When CaPbBr4 (C2/m) is calculated with r2SCAN+rVV10, the calculated energy band gap is 3.49 eV.

We ran r2SCAN on nickel monophosphide (Pbca) and found that its mean atomic volume is 12.5 A^3/atom. When it is measured, the volume is 12.72 Å³/atom (diffraction).

When Sr2GeS4 (P2_1/m) is calculated with r2SCAN, the decomposition energy for release of solid S is 0.79 eV per S atom and the mass fraction released as S in the first step is 17.0 %.

When ThIr2Si2 (I4/mmm) is calculated with PBEsol, the mean atomic volume is 16.8 A^3/atom.

When CuInSnS4 (Imma) is calculated with r2SCAN, the net magnetization is 0.00 μB/atom.

We ran PBE on L11 CoPt (R-3m) and found that its calculated energy band gap is 0.00 eV. As measured, CoPt (phase not stated) has a band gap of 0 eV (metallic, no gap).

When Ba(OH)Cl·2H2O (P4/nmm) is calculated with PBEsol, the formation energy is -1.57 eV per atom. Experiment gives BaCl2Ba(OH)2(H2O)4 (phase not stated) a formation enthalpy of -1.5741 eV/atom (298 K).

We ran PBE on Sr5Ge3 (I4/mcm) and found that its net magnetization is 0.00 μB/atom.

We ran HSE06 on LuAgF4 (P-6) and found that its formation energy is -3.17 eV per atom.

We ran r2SCAN+rVV10 on Cs2PbLa2S5 (R3m) and found that its calculated density is 4.84 g/cc, its decomposition energy (negative if stable) is 9 meV per atom and its atomisation energy per atom is 4.73 eV per atom.

When CdBeSiO4 (I-4) is calculated with r2SCAN, the calculated energy band gap is 3.67 eV.

When Na3AlAs2 (Ibam) is calculated with r2SCAN+rVV10, the calculated density is 2.88 g/cc, the decomposition energy (negative if stable) is -40 meV per atom and the atomisation energy per atom is 2.86 eV per atom. Experiment gives it a density of 2.8 g/cm³ (orthorhombic, calculated from lattice parameters, X-ray).